DFT results

DFT-HSE06 run on Au4Al (No. 12), on the lattice of Zn4Al finished: calculated band gap = 0.0 eV; vs measured: unstrained Au4Al (P213): band gap 0 eV (a metal, no gap)
DFT-HSE06 run on BaSr2CaO4 (No. 65), -2.4% biaxial strain in the (001) plane, other dimensions held finished: calculated band gap = 4.1 eV
AM05 run on La5YAu4Cd2 (No. 107), on the lattice of La5YAu4Zn2 finished: calculated band gap = 0.0 eV
DFT-r2SCAN run on NbPt2 (No. 227), on the lattice of NbCo2 finished: calculated band gap = 0.0 eV
r²SCAN+D3(BJ) run on La2LuAlO6 (No. 148) finished: calculated band gap = 4.7 eV
DFT (LDA) run on Pd2CoNi (No. 12) finished: calculated band gap = 0.0 eV
r²SCAN+rVV10 run on B2 PdAl (No. 221), -1.2% biaxial strain in the (001) plane finished: calculated band gap = 0.0 eV
DFT (LDA) run on calcium thioaluminate (No. 97) finished: calculated band gap = 3.3 eV; vs measured: CaAl2S4 (Fddd): band gap 4.63 eV (single crystal, 300 K, optical energy gap)
DFT-HSE06 run on Mg2BN2Br (C2/c), at 8 GPa finished: calculated band gap = 4.9 eV
DFT-HSE06 run on LaZnSi (No. 187), +2% biaxial strain in the (0001) plane finished: calculated band gap = 0.0 eV
AM05 run on KRbCaZn2Se4 (Cm) finished: calculated band gap = 1.8 eV
N12-SX run on BaAg2SiSe4 (No. 121) finished: calculated band gap = 1.1 eV; vs measured: band gap 1.83 eV (tetragonal)
HSEsol+SOC run on Ti2WNi (Fm-3m), +1.5% uniaxial strain along [001] finished: calculated band gap = 0.0 eV
r²SCANh run on RbK2LaCl6 (No. 146), +3% uniaxial strain along [0001] finished: calculated band gap = 6.7 eV
DFT-HSE06 run on CsZnSb (F-43m) finished: calculated band gap = 0.0 eV
AM05 run on Zr4RuCu (No. 65), +1% biaxial strain in the (100) plane finished: calculated band gap = 0.0 eV
evGW@r²SCAN run on strontium telluride (No. 221), on the lattice of BaTe finished: calculated band gap = 2.0 eV; vs measured: unstrained SrTe (Fm-3m): smallest direct gap 3.6 eV (optical spectroscopy)
DSH run on K2Ba2BiSb (No. 115), -0.75% biaxial strain in the (100) plane finished: calculated band gap = 1.9 eV
mBEEF run on Hf4N2AsSb (No. 187) finished: calculated band gap = 0.0 eV
GW (G₀W₀@HSE06) run on molybdenum disulfide (No. 160), on the lattice of MoSe2 finished: calculated band gap = 1.0 eV
r²SCAN0 run on Zr2S3Se (No. 6) finished: calculated band gap = 2.3 eV
DFT-HSE06 run on Sn7C (Pmm2), +0.75% uniaxial strain along [001] finished: calculated band gap = 0.0 eV
DFT-HSE06 run on SrCu3Zn2 (No. 191) finished: calculated band gap = 0.0 eV
DFT-r2SCAN run on In2Al4AsP3Sb2 (C2) finished: calculated band gap = 0.9 eV